{"compound": "Ba1 Cl6 Si1", "space_group": "Fm3̄m, no. 225", "method": "AM05", "volume [Å^3/atom]": 36.0}
{"compound": "Cd3 S3 Te1 Zn1", "space_group": "Pm, no. 6", "system": "-1% biaxial strain in the (010) plane", "method": "HSE06", "volume [Å^3/atom]": 26.0}
{"compound": "pyrite-type PdSe₂", "system": "+1.5% biaxial strain in the (001) plane", "experiment": "unstrained PdSe2 (Pbca): volume = 21.20 Å³/atom (diffraction)", "method": "OFR2", "volume [Å^3/atom]": 19.9}
{"compound": "VMn2Al", "space_group": "I4/mmm", "method": "r2SCAN", "remark": "doubtful", "volume [Å^3/atom]": 13.9}
{"compound": "Al2 Pt2 Ta1 V1", "space_group": "P4̄m2, no. 115", "method": "optB88-vdW", "volume [Å^3/atom]": 17.8}
{"compound": "Pb1 S1 Se1 Sn1", "space_group": "R3m, no. 160", "system": "at 2 GPa", "method": "PET-OMAD-S (machine-learned potential)", "volume [Å^3/atom]": 25.1}
{"compound": "H6 Ir1 Y1", "space_group": "R3̄m, no. 166", "method": "HSE06", "volume [Å^3/atom]": 8.3}
{"compound": "Cu1 Pd1 Ta1", "space_group": "P6̄m2, no. 187", "method": "EAM (force field)", "volume [Å^3/atom]": 15.3}
{"compound": "Ag1 Au1 In3 Sn1", "space_group": "Pmm2, no. 25", "system": "at 1.5 GPa", "method": "PET-MAD-S 1.6 (machine-learned potential)", "volume [Å^3/atom]": 23.7}
{"compound": "rocksalt ScN", "system": "+3% uniaxial strain along [111]", "experiment": "unstrained ScN (Fm-3m): volume = 10.94 Å³/atom (diffraction)", "method": "SOGGA", "volume [Å^3/atom]": 11.3}
{"compound": "AlB2-type NbB2", "space_group": "P6/mmm", "method": "MS-B86bl", "volume [Å^3/atom]": 9.2}
{"compound": "Au1 La1 Pd1 Y1", "space_group": "F4̄3m, no. 216", "method": "r2SCAN", "volume [Å^3/atom]": 24.1}
{"compound": "As1 Bi1 Lu2", "space_group": "R3̄m, no. 166", "system": "-1.2% biaxial strain in the (0001) plane", "method": "r2SCAN+SOC", "volume [Å^3/atom]": 25.5}
{"compound": "spinel MgIn₂Se₄", "method": "AM05", "volume [Å^3/atom]": 25.9}
{"compound": "Hf1 O8 W2", "space_group": "P3̄m1, no. 164", "method": "HSE06+D3", "volume [Å^3/atom]": 16.6}
{"compound": "Al2 Au2 S1 Se3", "space_group": "P1, no. 1", "method": "PBEsol", "volume [Å^3/atom]": 20.9}
{"compound": "Al1 Ga2 Mg1 Sr1", "space_group": "I4̄m2, no. 119", "method": "PET-OMAD-S (machine-learned potential)", "volume [Å^3/atom]": 21.7}
{"compound": "MgO2", "space_group": "Pa-3", "method": "PBEsol", "volume [Å^3/atom]": 9.5}
{"compound": "C4 Ti7 V1", "space_group": "R3m, no. 160", "method": "PBEsol", "volume [Å^3/atom]": 12.7}
{"compound": "In4AlSb5", "space_group": "I-4", "method": "r2SCAN+D3(BJ)", "volume [Å^3/atom]": 33.4}
{"compound": "Ca1 O6 Sn2 Sr1", "space_group": "Pmc2₁, no. 26", "method": "r2SCAN", "volume [Å^3/atom]": 12.8}
{"compound": "In3 N7 Sc4", "space_group": "Immm, no. 71", "method": "PET-OMat-S+D3(BJ) (machine-learned potential)", "volume [Å^3/atom]": 11.9}
{"compound": "Cu3 Ta1", "space_group": "Fm3̄m, no. 225", "method": "r2SCAN", "volume [Å^3/atom]": 13.0}
{"compound": "Ba3 Hf1 O9 Ti1 Zr1", "space_group": "P3m1, no. 156", "system": "-1% biaxial strain in the (0001) plane", "method": "r2SCAN", "volume [Å^3/atom]": 13.8}